Calculated properties

Task: estimate the PBEsol result for Nb3CoAl3Ge2 (niobium cobalt aluminum germanide) in P-62m, hexagonal.
Answer: softest optical mode frequency at q = 0 (negative if unstable) 132.0 cm⁻¹, ρ_ph(300 K) in the ab plane 70.57 μΩ-cm, c-axis ρ_e-ph at 300 K 37.82 μΩ-cm, EPC constant λ 0.239 and average distance an electron travels between collisions at 300 K 6.799 nm

Q: What does rVV10 give for SnCl3 (tin chloride) in R-3, rhombohedral?
A: The mean atomic volume is 33.4 A^3/atom.

Task: estimate the SCAN+rVV10 result for CsAgAsCl6 in C2, monoclinic (-0.5% uniaxial strain along [001]).
Answer: theoretical band gap 0.00 eV

Task: estimate the HSE06 result for Mg2Zn2S3Te in R3m, rhombohedral (+1.5% biaxial strain in the (0001) plane, other dimensions held).
Answer: mean nearest-neighbour distance 2.440 Å, shortest bond length from Zn to its first coordination sphere 2.354 Å and distance from Zn to its farthest first-shell neighbor 2.465 Å

Task: estimate the LAK result for CsLiMnTe2 (cesium lithium manganese telluride) in I-4m2, tetragonal (+0.8% biaxial strain in the (001) plane) (remark: not the ground state).
Answer: maximum atom-resolved spin moment 4.418 Bohr magnetons

Q: What does PBEsol give for K2Na2GeO4 in C2/m, monoclinic?
A: The mean atomic volume is 14.5 A^3/atom.

Task: estimate the HSE06 result for RbOsF6 (rubidium osmium fluoride) in R-3m, rhombohedral.
Answer: heat of formation -2.31 eV atom⁻¹

Q: What does HSEsol+SOC give for Ti2W3C5 (titanium tungsten carbide) in Amm2, orthorhombic?
A: The theoretical band gap is 0.00 eV.

Task: estimate the PBEsol result for Ba2As (barium arsenide) in I4/mmm, tetragonal (+3% biaxial strain in the (100) plane, other dimensions held).
Answer: mean nearest-neighbour distance 3.413 Å, shortest bond length from Ba to its first coordination sphere 3.386 Å and distance from Ba to its farthest first-shell neighbor 3.648 Å

Task: estimate the r²SCAN result for Mo2IrAl9 intermetallic in P312, trigonal.
Answer: DOS within ~0.4 eV of E_F 0.310 states/eV per atom

Q: What does r²SCAN give for Li2MoOF5 in Cm, monoclinic?
A: The net magnetization is 0.11 μ_B/atom.

Q: What does LDA give for Sc4HfTiIn6 intermetallic in I4/mmm, tetragonal (+2.25% biaxial strain in the (001) plane)?
A: The theoretical band gap is 0.00 eV.

Task: estimate the r2SCAN+rVV10 result for TaWNb2S8 (tantalum tungsten niobium sulfide) in P3m1, trigonal.
Answer: DOS within ~0.4 eV of E_F 0.505 states/eV per atom

Q: What does PBEsol give for Hf2InAlC (hafnium indium aluminum carbide) in P4/mmm, tetragonal?
A: The heat of formation is -0.31 eV atom⁻¹.

Task: estimate the PBEsol result for SrCa3Ag intermetallic in Pm-3m, cubic.
Answer: softest optical mode frequency at q = 0 (negative if unstable) 31.71 cm⁻¹, EPC constant λ 0.129 and average distance an electron travels between collisions at 300 K 16.02 nm

Q: What does MACE-MPA-0 (machine-learned potential) give for ZrAgAl intermetallic in P-6m2, hexagonal (+0.75% uniaxial strain along [0001])?
A: The strain-induced change in total energy is 0.308 meV per atom and the σ (uniaxial, tension positive) is 0.696 GPa.

Q: What does PBEsol give for HfV3C4 (hafnium vanadium carbide) in Pmm2, orthorhombic?
A: The Debye temperature from elastic constants is 450.4 K.

Task: estimate the LDA result for K2Li2PbO4 (potassium lithium lead oxide) in C2/m, monoclinic.
Answer: direction-averaged hole mass m_h (harmonic mean) 2.825 m₀

Task: estimate the LAK result for ZrPdSn intermetallic in F-43m, cubic.
Answer: mean atomic volume 22.5 A^3/atom
In experiments on it, the volume is 21.05 Å³/atom (diffraction).

Task: estimate the r2SCAN+SOC result for Ti2ZnSn in P4/mmm (on the lattice of Ti2ZnAl).
Answer: DOS within ~0.2 eV of E_F 0.755 states/eV per atom and average v_F 3.338 10⁵ m/s

Task: estimate the PBEsol result for FeCu4S4 (iron copper sulfide) in I-42m, tetragonal.
Answer: aggregate shear-wave velocity V_S 2.650 km/s and Debye temperature from elastic constants 351.0 K

Q: What does DD-r2SCANH give for Na3PS3 in R3m, rhombohedral?
A: The theoretical band gap is 4.21 eV.

Q: What does SOGGA11 give for TiAg5 intermetallic in P-62m, hexagonal?
A: The mean atomic volume is 18.0 A^3/atom.

Task: estimate the B3LYP result for PbB2GeO6 in R-3, rhombohedral.
Answer: softest optical mode frequency at q = 0 (negative if unstable) 83.73 cm⁻¹